Computed values

formula, space group, system, theory, remark, result, experiment
RbKCaH4 (rubidium potassium calcium hydride), "I4mm, #107", -, PET-MAD-S 1.6 (machine-learned potential), -, E_form -0.4 eV per atom, -
magnesium orthosilicate, "P-3m1, #164", -2.4% uniaxial deformation along [1-100], r2SCAN meta-GGA, without LO-TO splitting, highest optical phonon frequency at Γ 985 cm-1, "unstrained Mg2SiO4 (spinel, Fd-3m): highest zone-centre phonon = 837 cm⁻¹ (powder, micro-Raman)"
BaHfV2O8, P-3m1, -, HSE06+BSE, -, E_b (lowest direct exciton) 1.630 eV; E_X (lowest bright state) 3.201 eV; n at 589 nm including e–h interaction 1.981, -
RbBa2TaO5 (rubidium barium tantalum oxide), "Immm, #71", -, HSE06 hybrid DFT, -, volume per atom 18 Å^3/atom, -
Zr-V-Ag compound ZrVAg, "P4/nmm, #129", P = 7.5 GPa, AM05, -, mean density of states in a window of roughly ±0.2 eV centred on E_F 0.758 states/eV per atom, -
LiCu2AsS4, "I-42m, #121", -, SevenNet-0 (machine-learned potential), -, bulk elastic modulus 48 GPa, -
Ca6S5Se, "C2/m, #12", -, HSE06 hybrid DFT, -, theoretical lowest direct band-gap energy E_dir 3.954 eV, -
HfFeIrIn, F-43m, -, TM, -, E_form -0.4 eV per atom, -
InAl4N5, R-3m, -1.6% biaxial strain in the (0001) plane, r2SCAN meta-GGA, -, theoretical lowest direct band-gap energy E_dir 3.838 eV, "Al0.8In0.2N (alloy, P63mc): band gap = 4.44 eV (film, in the basal plane, 300 K, spectroscopic ellipsometry)"
RaMgPH, "P3m1, #156", under biaxial strain of -0.5% in the (0001) plane, HSEsol, -, volume per atom 22 Å^3/atom, -
Mg3Zn3S2Te4, "P1, #1", -, DFT-LDA, doubtful, directionally averaged hole effective mass (harmonic mean) 0.604 m0, -
LaIrGe2Sn, "I4mm, #107", -, PET-OMat-S (machine-learned potential), -, frequency of the lowest Γ-point optical mode (negative values denote imaginary frequencies) 63.62 cm-1, -
Zr3Ti2Ag, P4/mmm, -, DFT-LDA, -, mean density of states in a window of roughly ±0.4 eV centred on E_F 1.180 states/eV per atom, -
InGa3Sb4 (indium gallium antimonide), "R3m, #160", -, PET-OMat-S (machine-learned potential), without LO-TO splitting, highest optical phonon frequency at Γ 206 cm-1, -
Rb2HfF4Cl2, "C2/m, #12", -, SevenNet-0 (machine-learned potential), -, E_form -3.0 eV per atom, -
YHfB4, Immm, -, r2SCAN meta-GGA, -, theoretical VBM–CBM gap 0.0 eV, -